According to PET-OMat-S (machine-learned potential), Ca2CuPt3 [R-3m] has a V/N of 18.5 Å^3/atom.
According to DFT-PBEsol, intermetallic La3Zn2Al [P4/mmm] has a V/N of 25.5 Å^3/atom.
At the PET-OMAD-S (machine-learned potential) level, BeB2C2 [Pnnm] shows a V/N of 7.4 Å^3/atom.
According to DFT-PBEsol, rock-salt ZnO [Fm-3m] (+0.75% (110) biaxial strain) has a V/N of 9.8 Å^3/atom. When unstrained ZnO (P63mc) is measured, the volume is 11.90 Å³/atom (293 K, diffraction).
According to DFT (LDA), Al5N4Sb [I-4m2] has a V/N of 13.1 Å^3/atom.
At the DFT-HSE06 level, intermetallic Ti5Ru4Al [P4/mmm] shows a V/N of 14.5 Å^3/atom.
According to DFT-PBEsol, tantalum aluminum carbide (Ta3AlC2) [P6_3/mmc] (+1% axial strain in the [1-100] direction) has a V/N of 13.1 Å^3/atom. Experimentally, unstrained Ta3AlC2 (P63/mmc) has a volume of 13.32 Å³/atom (293 K, diffraction).
According to DFT-PBEsol, K2SCl4Br2 [I4/m] has a V/N of 26.6 Å^3/atom.
According to PET-OMAD-S+D3(BJ) (machine-learned potential), barium magnesium telluride (Ba4MgTe5) [R-3m] has a V/N of 36.5 Å^3/atom.
At the GFN1-xTB (tight binding) level, 2H-WSe2 [P6_3/mmc] shows a V/N of 18.9 Å^3/atom. In experiments on WSe2 (P63/mmc), the volume is 20.15 Å³/atom (diffraction).
According to vdW-DF2, Ru2Nb2CN [Pm] has a V/N of 13.8 Å^3/atom.
According to GAM, yttrium platinum germanide (YPt3Ge) [P4mm] has a V/N of 19.9 Å^3/atom.
According to PET-OMat-S (machine-learned potential), intermetallic Hf3Ni2Ga [P4/mmm] has a V/N of 16.8 Å^3/atom.
According to DFT-r2SCAN, Li3H3I2ClBr3 [Cm] has a V/N of 25.9 Å^3/atom.
According to r²SCAN+D4, beryllium zinc selenide (Be3ZnSe4) [P-43m] (+0.5% (110) biaxial strain) has a V/N of 18.5 Å^3/atom.
According to DFT-PBEsol, CuIn [P63/mmc] (+3% uniaxial strain along [1-100]) has a V/N of 18.3 Å^3/atom.